TbTa2Os2 (I4/mmm, no. 139), (104) surface by GGA-PBEsol => γ_surf 2.2 J/m²
Dy3Cu4Sn4 (Immm) by r²SCAN => cell volume per atom 20 A^3/atom
CuGe64 (R-3m, no. 166) by GGA-PBEsol => calculated band gap 0.0 eV
Mg8PdPt2 (Immm) by r²SCAN => cell volume per atom 18 A^3/atom
Y2InAl2 (P4/mbm, no. 127) by r2SCAN+rVV10 => calculated band gap 0.0 eV
B2 ScAg (Pm-3m, no. 221) by r²SCAN => bulk modulus B0 90 GPa
Ti3Se3S (P6_3/m, no. 176) by r2SCAN+rVV10 => net spin moment 0.0 Bohr magnetons per atom
NbV4Ni4P4 (I4/m), (231) surface by r²SCAN => O adsorption energy (r2SCAN) -2.04 eV, C adsorption energy (r2SCAN) 1.29 eV, r²SCAN adsorption energy difference ΔE_C* − ΔE_O* 3.34 eV
Fe2Co3Ge (P-3m1, no. 164), (11-20) surface, slab: large by r²SCAN => E_ads of H2O (r2SCAN) -0.52 eV, E_ads of NH3 (r2SCAN) -0.85 eV, E_ads(H2O) − E_ads(NH3) (r2SCAN) 0.33 eV
YAlSe3 (Pm, no. 6) by r²SCAN => net spin moment 0.0 Bohr magnetons per atom
FeRh3 (I4/mmm) by r²SCAN => density 11.24 g/cm3, decomposition energy (negative if stable) 38 meV atom⁻¹, energy of cohesion 5.33 eV per atom, density of states at the Fermi level 0.92 per eV per atom
Zn3Te2Se (Cc, no. 9), interstitial Cu (Cu_i) by r2SCAN+rVV10 => Δμ_tot of the cell upon incorporation of a single Cu atom 0.00 Bohr magnetons
Ge2SeS (P21/m) by r2SCAN+rVV10 => bulk modulus B0 30 GPa
Ti4SnSe8 (R-3m, no. 166) by r2SCAN+rVV10 (remark: the magnetic order is undecided) => max. atomic moment 0.53 Bohr magnetons, μ_0M_s 0.07 T, magnitude of the spin polarisation of the Fermi-level density of states 75 %, energetic preference for ferromagnetism over the lowest-lying alternative ordering 2 meV per magnetic atom
BaBi2S4 (P-6, no. 174) by r2SCAN+rVV10 => cell volume per atom 27 A^3/atom
TaPd8 (I4/mmm), (411) surface by r²SCAN => γ_surf 1.8 J/m²
hafnium diarsenide (Pnma, no. 62) by r²SCAN => cell volume per atom 19 A^3/atom
ScGeSe (R-3m) by r2SCAN+rVV10 => net spin moment 0.0 Bohr magnetons per atom
Pd3Cu3Ga2 (Pmmm, no. 47), (111) surface by r²SCAN => work function 4.5 eV
CdIn4As4S (R3m, no. 160) by a fit to the RPA's screening (on r2SCAN's bands) => reciprocal screening length 1.15 Å⁻¹
ZrCuSiAs (P4/nmm), (112) surface by r²SCAN => work function 4.4 eV
Li2TiTeO6 (Pnn2), (100) surface by the study of adsorption in HSE06 (starting from r2SCAN's structures) => E_ads of NH3 (HSE06) -1.05 eV
AgHgS (C2/m, no. 12) by a fit to the RPA's screening (on r2SCAN's bands) => reciprocal screening length 1.25 Å⁻¹
KAg2SbS4 (I-42m, no. 121) by an optimally tuned hybrid (PBE-based) => SR exact-exchange weight from optimal tuning 28.7 %, ⟨r²⟩ − ⟨r⟩² of the Wannier function used for tuning 1.98 Å²
Tm2AlC (P63/mmc) by HSE (remark: 4f levels left out) => calculated band gap 0.0 eV
CsYCdSe3 (Cmcm, no. 63) by HSE => net spin moment 0.0 Bohr magnetons per atom
bismutocolumbite (bismuth orthoniobate) by DD-r2SCANH with spin-orbit coupling => calculated band gap 4.6 eV [experiment: band gap = 3.08 eV (powder, diffuse reflectance)]
Zr3AlO (Pm-3m), (211) surface by r2SCAN+rVV10 => γ_surf 1.7 J/m²
double perovskite lanthanum magnesium titanate by HSE => calculated band gap 5.0 eV
Pb2Sn2SbP2 (R-3m, no. 166), (0001) surface by r2SCAN+rVV10 => work function 3.9 eV
BiB3O6 (C2) by r2SCAN+rVV10 => separation between the self-trapped electron level and the bottom of the conduction band 1.71 eV, electron self-trapping energy 0.50 eV, self-trapping energy EST of an electron polaron on a metal or metalloid atom 0.50 eV
Heusler MgNi2In, (110) surface by RPBE => energy of adsorption of OH (GGA-RPBE) -0.47 eV, Cl adsorption energy (RPBE) -1.27 eV, E_ads(Cl) − E_ads(OH) (RPBE) -0.805 eV